DFT results

crystal, space group, case, theory, remark, result, experiment
Fe₂OTeCl₂, Pmmn, under 1 GPa, r2SCAN meta-GGA, -, net spin moment 1.28 μ_B/atom, -
CuZn₂Gd₂, C2/m, -, DFT (PBEsol), -, density 8.340 g/cm^3; mean nearest-neighbour (NN) spacing 2.660 Å; lattice parameter along the a axis 9.912 Å; unit cell dimension b 4.377 Å; length of lattice vector c 10.47 Å; β (conventional cell) 116.8 °, -
Ba₂NaO₆At, Fm3̄m, -1.2% [001] uniaxial strain, HSE06 hybrid DFT, -, density 6.578 g/cm^3; mean nearest-neighbour (NN) spacing 2.195 Å; shortest O nearest-neighbour distance 1.955 Å; maximum distance from O to its first-shell neighbors 1.964 Å; average transverse strain 0.303 %, -
D019 Fe₃Ge, -, 90-degree spiral spin configuration, DFT (PBEsol), -, density of states within about 0.4 eV of the Fermi energy 1.129 states/eV per atom; largest atomic spin magnetic moment 1.832 Bohr magnetons; total energy with respect to the ferromagnetically initialised state 57.79 meV per Fe atom, "Fe3Ge (hexagonal kagome, Mn3Sn type, P63/mmc): ordered moment = 2 μB (for Fe)"
Ag₅Mg, C2/m, -, DFT (PBEsol), -, formation energy from the elements -0.12 eV atom⁻¹, -
Cu₃RhNi, Imm2, -, DFT (PBEsol), -, V/N 11.6 Å³/atom, -
NiYGeSi, Cmcm, -, PET-OMat-S (machine-learned potential), without LO-TO splitting, highest phonon wavenumber at q = 0 (without LO–TO splitting) 353 cm⁻¹, -
InPtCoMg, P4/mmm, -, r2SCAN meta-GGA, -, density of states within about 0.4 eV of the Fermi energy 0.567 states/eV per atom, -